Computed values

With HSE06@PBE, we obtain for a freestanding sheet of yellow thallium iodide (1L) a CBM depth below vacuum of 2.3 eV. When TlI (Cmcm) is measured, the electron affinity is 3 eV.
With GGA-PBE, we obtain for a (11$\bar{2}$0)-oriented surface of trigonal Li$_{2}$ZnSi$_{3}$ (space group P3m1) (4.1 Å slab) a mean distance to the closest neighbouring atom of 2.436 Å, a slab thickness between the outermost nuclei of 2.736 Å and a shortest interatomic distance of 2.329 Å.
With GGA-PBEsol, we obtain for a neutral N vacancy (next to 3 Ge) in Ge3Si3N8 (space group R3) (28-atom cell) a total spin moment per cell of 0.927 Bohr magnetons and a maximum local spin moment of 0.043 Bohr magnetons.
With GGA-PBEsol, we obtain for a (110)-oriented surface of full-Heusler VMn$_{2}$Al (6.1 Å slab) (remark: doubtful) a density of states within about 0.2 eV of the Fermi energy of 0.967 states/eV per atom, a DOS spin polarization near E$_{F}$ of -24.40 % and a maximum local spin moment of 2.384 Bohr magnetons.
Calculations on a sheet of LiSbO2 (space group P4mm) (1 layer) with LDA yield a reciprocal of the direction-averaged inverse hole effective mass of 0.727 m_0.
With r²SCAN, we obtain for the (010) surface of Sr3P4 (space group Fdd2) (12.9 Å film) a VBM depth below vacuum of 3.3 eV.
Calculations on a freestanding sheet of hexagonal Ga$_{2}$TeSe (space group P6$_{3}$mc) (1L) with LDA (remark: doubtful) yield a CBM depth below vacuum of 4.3 eV.
With LDA, we obtain for monoclinic manganese pyrovanadate (space group C2/m) a maximum local spin moment of 3.902 Bohr magnetons. Experiment gives Mn2V2O7 (alpha, triclinic, P-1) an ordered moment of 5.19 μB (single crystal, for Mn, 4 K, single-crystal neutron diffraction refinement).
With LAK, we obtain for alpha-Ga$_{4}$GeO$_{8}$ a theoretical widest DOS gap near the Fermi level E$_{F}$ of 2.903 eV and a theoretical energy of the lowest unoccupied state relative to the highest occupied state of 2.903 eV.
With PET-OMAD-S (machine-learned potential), we obtain for orthorhombic NbMoB$_{4}$ (space group Immm) a volume of 9 Å³ per atom.
With vdW-DF-C09, we obtain for a neutral Se vacancy in PdSe2 (space group Pa-3) (24-atom cell, Pd-rich) (remark: doubtful: it includes the strain energy of another functional's geometry) an E$_{f}$ of 0.8 eV.
Calculations on Lu2HgS4 (space group Fd-3m) with GGA-PBEsol yield a cell parameter a of 10.98 Å, a mass per unit volume of 6.817 g/cc, a mean distance to the closest neighbouring atom of 2.575 Å and an average nearest-neighbor distance around Hg (CN = 4) of 2.545 Å.
With r²SCAN, we obtain for potassium substituting for rubidium in cubic RbBi$_{2}$ (space group Fd$\bar{3}$m) (1 out of 8) a substitutional energy of 0.0 eV.
With GGA-PBEsol, we obtain for monoclinic Ti$_{4}$Si$_{3}$Ge (space group P2/m) a cell parameter a of 4.284 Å, a unit-cell edge length b of 3.614 Å, a lattice parameter c of 7.537 Å and a β (conventional cell) of 93.81 °.
With revTPSS, we obtain for a neutral Sb-on-As antisite in Al4AsSb3 (space group Cm) (32-atom cell, from the pure elements) (remark: doubtful: it includes the strain energy of another functional's geometry) an E$_{f}$ of 0.6 eV.
Calculations on Al3InN2As2 (space group P3m1) with RPBE yield a density of states within about 0.4 eV of the Fermi energy of 0.100 states/eV per atom.
Calculations on β-tin nitride (space group P6$_{3}$/m) with r²SCAN yield a CBM effective mass of 0.11 m_0.
With GGA-PBE, we obtain for oxygen substituting for nitrogen (next to 1 In and 5 Sc) in monoclinic Sc$_{4}$InN$_{5}$ (space group C2/m) (1 out of 15) a cell parameter a of 10.65 Å, a unit-cell edge length b of 3.223 Å, a lattice parameter c of 7.881 Å, a mean dopant–neighbour distance over the 6 closest atoms of 2.328 Å and a relative change in mean atomic volume of -0.146 %.
With GGA-PBE, we obtain for a (11$\bar{2}$0)-oriented surface of WC-type niobium nitride (8.8 Å slab) a workfunction of 4.0 eV. When NbN (phase not stated) is measured, the work function is 3.92 eV.
Calculations on the (100) surface of WGeSi (space group I4mm) (8.2 Å film) with GGA-PBE yield a mean distance to the closest neighbouring atom of 2.598 Å, a slab thickness between the outermost nuclei of 6.779 Å and a shortest interatomic distance of 2.521 Å.
Calculations on a (110)-oriented surface of zinc-blende gallium phosphide (9.6 Å slab) with HSE06@PBE yield a CBM depth below vacuum of 4.2 eV. Measurements on the (110) surface of GaP (F-43m) find an electron affinity of 3.45 eV (single crystal, (110) face, cleaved surface, approximate preliminary value, photoemission).
Calculations on rhombohedral PbSnSSe (space group R3m) with PET-OMAD-S (machine-learned potential) (remark: without LO-TO splitting) yield a highest Γ-point phonon frequency of 183 cm^-1.
Calculations on NaMgSb (space group Cmc21) with GGA-PBEsol (remark: doubtful) yield an average electronic part of the relative permittivity of 9.075 and a n$_{∞}$ (orientational average) of 3.012.
Calculations on a freestanding sheet of rhombohedral cadmium chloride (space group R$\bar{3}$m) (3 ML) with PBE+D3(BJ) yield a theoretical bandgap of 3.6 eV. Experimentally, bulk CdCl2 (R-3m) has a band gap of 6.4 eV (single crystal, near-normal-incidence reflectance).